Computed values

With r2SCAN meta-GGA, we obtain for LaFeF6 [Fm-3m] (biaxial ε∥ = -1.6%, (110) plane) a largest spin moment on one atom of 4.180 μB, an energy relative to the unstrained cell of 3.879 meV/atom and a mean in-plane stress, positive in tension of -2.045 GPa.

With r2SCAN meta-GGA, we obtain for GdScO3 [Pnma] (-2% uniaxial strain along [001]) a largest spin moment on one atom of 6.913 μB, an energy relative to the unstrained cell of 3.470 meV/atom and a uniaxial stress, positive in tension of -4.356 GPa.

Calculations on gadolinium orthotantalate [P2/c] with r2SCANh yield a largest spin moment on one atom of 6.945 μB.

With DFT (PBEsol), we obtain for nickel(II) orthosilicate spinel (+3% (111) biaxial strain, out-of-plane dimension fixed) a largest spin moment on one atom of 1.585 μB, an energy relative to the unstrained cell of 24.07 meV/atom and a mean in-plane stress, positive in tension of 13.06 GPa. Experiment gives unstrained Ni2SiO4 (Pnma) an ordered moment of 2.08 μB (for Ni, 2 K, neutron powder diffraction).

Calculations on MoHgInF6 [P312] with DFT-LDA (remark: doubtful: it relaxed to a cell whose proportions differ from the given one's by over 8%) yield a largest spin moment on one atom of 0.850 μB.

Calculations on cubic manganese hexafluorozirconate [Fm-3m] (+1% (001) biaxial strain, out-of-plane dimension fixed) with HSE06 hybrid DFT yield a largest spin moment on one atom of 4.490 μB, an energy relative to the unstrained cell of 2.020 meV/atom and a mean in-plane stress, positive in tension of 1.775 GPa.

With LDA (VWN), we obtain for BaFeAsO6 [P312] (at the lattice parameters of BaRuAsO6) a largest spin moment on one atom of 2.225 μB.

With HSE06 hybrid DFT, we obtain for NiCoS2 [P-4m2] (ε = +1.5% along [100], all other strain components zero) (remark: doubtful: the cells may be in different spin or electronic states, so their differences needn't come from the stated change) a largest spin moment on one atom of 2.426 μB.

With r2SCANh, we obtain for CrTiSi3C5 [P3m1] a largest spin moment on one atom of 2.057 μB.

Calculations on GdHAt2 [P6_3/mmc] with HSE06+D3(BJ) yield a largest spin moment on one atom of 6.933 μB.

With r2SCAN meta-GGA, we obtain for HgMn3S2Te2 [R3m] (remark: not the ground state) a largest spin moment on one atom of 4.535 μB.

Calculations on TmBi2O4Br [P4/mmm] (biaxial ε∥ = -1.5%, (001) plane) with HISS (remark: doubtful: the run may have ended in a false, metastable or unconverged electronic or spin state) yield a largest spin moment on one atom of 1.948 μB.

With DD-PBE0, we obtain for nickel monoxide [R-3m] (ε = -2.25% along [11-20], all other strain components zero) a largest spin moment on one atom of 1.406 μB. In the lab, unstrained NiO (rhombohedral, R-3m) shows an ordered moment of 2 μB (for Ni, neutron diffraction).

Calculations on VMoTaO6 [P4_2nm] with HSE06 hybrid DFT (remark: not the ground state) yield a largest spin moment on one atom of 1.659 μB.

Calculations on InGaAlVAs4 [Pm] ([100] axis strained uniaxially by +2.4%) with DFT-LDA yield a largest spin moment on one atom of 2.242 μB.

With HSE06 hybrid DFT, we obtain for TiV2MoO6 [R3] (remark: doubtful) a largest spin moment on one atom of 2.241 μB.

With HSE06 hybrid DFT, we obtain for CaFeOSe [P2_1] (remark: doubtful: differences from other cells or methods may come from unequal k-meshes, smearings or other settings) a largest spin moment on one atom of 3.322 μB. Measurements on CaFeOSe (Cmc21) find an ordered moment of 3.52 μB (for Fe, 5 K, powder neutron diffraction).

With DFT (PBEsol), we obtain for Cs2KMoBrF5 [I4mm] (remark: doubtful: two programs disagree under PBEsol) a largest spin moment on one atom of 1.875 μB.

Calculations on Sr2MnO4 [I4/mmm] (biaxial ε∥ = +2.4%, (100) plane) with r2SCAN meta-GGA (remark: not the ground state) yield a largest spin moment on one atom of 2.574 μB, an energy relative to the unstrained cell of 12.71 meV/atom and a mean in-plane stress, positive in tension of 6.253 GPa. In experiments on unstrained Sr2MnO4 (K2NiF4 type, I4/mmm), the ordered moment is 2.42 μB (for Mn, along c, neutron diffraction).

With HSE03, we obtain for vanadium(IV) oxide [P6_3/mmc] a largest spin moment on one atom of 1.003 μB.

Calculations on chromium silicon tritelluride [R-3] with r2SCAN+rVV10 yield a largest spin moment on one atom of 3.311 μB. When it is measured, the ordered moment is 2.8 μB (rhombohedral van der Waals layered, single crystal, for Cr, 2 K, isothermal magnetization).

Calculations on LiLu2RuO6 [P2_1/c] (at the lattice parameters of LiLa2RuO6) with HSE06 hybrid DFT (remark: doubtful: differences from other cells or methods may come from unequal k-meshes, smearings or other settings) yield a largest spin moment on one atom of 1.905 μB.

With sX-LDA, we obtain for Gd3ScC [Pm-3m] a largest spin moment on one atom of 7.230 μB.

Calculations on copper chromium diselenide [R3m] (external pressure of 10 GPa) with HSE12 yield a largest spin moment on one atom of 3.045 μB.